First-principles data

According to r2SCAN, Cu2Pt3Sr (P6/mmm, #191) has a calculated band gap of 0.00 eV.
According to LDA, Ta5W4 (P-3m1, #164) has a density of states within about 0.2 eV of the Fermi energy of 0.747 states/eV per atom.
According to PBEsol, LiNbO3 (P-1, #2) has a volume of 12.2 Å3/atom. Measurements on LiNbO3 (R3c) find a volume of 10.62 Å³/atom (293 K, diffraction).
At the PBEsol level, LaMgPt (P4/nmm, #129) shows a frequency of the lowest Γ-point optical mode (negative values denote imaginary frequencies) of 60.20 cm^-1, a 300 K lattice-scattering resistivity in the basal plane of 26.19 μΩ-cm, a phonon-limited resistivity along the c axis at 300 K of 57.80 μΩ-cm, a λep of 0.486 and a mean free path le of conduction electrons at 300 K of 4.954 nm.
At the TASK level, LiScNiSi (F-43m) shows an effective mass of electrons of 0.79 m_0.
At the PBEsol level, Ba2InAlO5 (Imma) shows a volume of 15.1 Å3/atom. Experimentally, Ba2InAlO5 (P63/mmc) has a volume of 15.78 Å³/atom (diffraction).
According to HSE06+D3(BJ), At4La4SSe3 (Cm, #8) has a volume of 36.0 Å3/atom.
At the HSE06 level, CuPt-ordered AlAs2Ga (R3m, #160) (P = 1 GPa) shows a calculated Eg (direct) of 1.833 eV.
At the SG4 level, Sr4SnTe5 (I4/mmm) (+1.5% uniaxial strain along [001], other dimensions held) shows an energy relative to the unstrained structure of 2.061 meV per atom and a uniaxial stress (+ tensile, − compressive) of 1.253 GPa.
According to rVV10, α-N (Pa-3) (at 1.5 GPa) (remark: without LO-TO splitting) has a highest optical phonon frequency at Γ of 2373 cm^-1. When N2 (Pa-3) at ambient pressure is measured, the highest zone-centre phonon is 2328 cm⁻¹ (Raman).
At the r2SCAN level, Nb3Ta4 (I4/mmm, #139) shows a formation energy of 0.00 eV atom⁻¹.
At the r2SCAN level, LaCo2SiGe (I4mm) shows a calculated density of 7.190 g cm⁻³, a nearest-neighbor distance averaged over all atoms of 2.456 angstrom, an average nearest-neighbor distance around Ge (CN = 4) of 2.346 angstrom and an average nearest-neighbor distance around Si (CN = 4) of 2.260 angstrom.
According to LDA, AsCdGe2MgP3 (P1, #1) has a directionally averaged hole effective mass (harmonic mean) of 0.178 m_0.
According to HSE06, Ga5PAs3Sb (Imm2) has a calculated Eg (direct) of 1.168 eV.
According to PBEsol, F6HfTa (Fm-3m, #225) (remark: doubtful: a missing or small moment may come from starting with too little spin, or none) has a volume of 17.4 Å3/atom.
At the r²SCAN+rVV10 level, Re2S2SeTe (P3m1, #156) shows a calculated density of 9.149 g cm⁻³, a nearest-neighbor distance averaged over all atoms of 2.470 angstrom, a length of lattice vector a of 3.184 angstrom, a lattice parameter c of 13.30 angstrom and a mean distance between the Re site and its first-shell neighbors of 2.432 angstrom.
According to PET-OMat-S (machine-learned potential), Y3Hg2Ga (P4/mmm) has a B0 of 63 GPa.
At the DD-RSH-CAM level, Al2CdSeTe3 (P1, #1) (+1.5% uniaxial strain parallel to [010]) shows a calculated band gap of 2.71 eV.
At the SevenNet-0 (machine-learned potential) level, KLiS (P-6m2, #187) shows a B0 of 26 GPa.
According to BLYP, MgZnZr (P4/nmm, #129) has a formation energy of -0.18 eV atom⁻¹.
At the HISS level, Cu3GeLa4 (Pmm2, #25) shows a density of states within about 0.4 eV of the Fermi energy of 0.811 states/eV per atom.
At the PBEsol level, Ba2LaNbO6 (C2/m) shows a static relative permittivity of 49.5. In the lab, it shows a static permittivity of 45 (Hakki-Coleman resonator).
According to rVV10, HfTiSe2Te2 (P-3m1) (+1% uniaxial strain along [11-20]) has a density of states within about 0.2 eV of the Fermi energy of 0.520 states/eV per atom, an energy relative to the unstrained structure of 0.620 meV per atom and a uniaxial stress (+ tensile, − compressive) of 0.782 GPa.
According to PET-OMAD-S (machine-learned potential), Ge2Hf2SSe (P4mm, #99) has a formation energy of -1.09 eV atom⁻¹.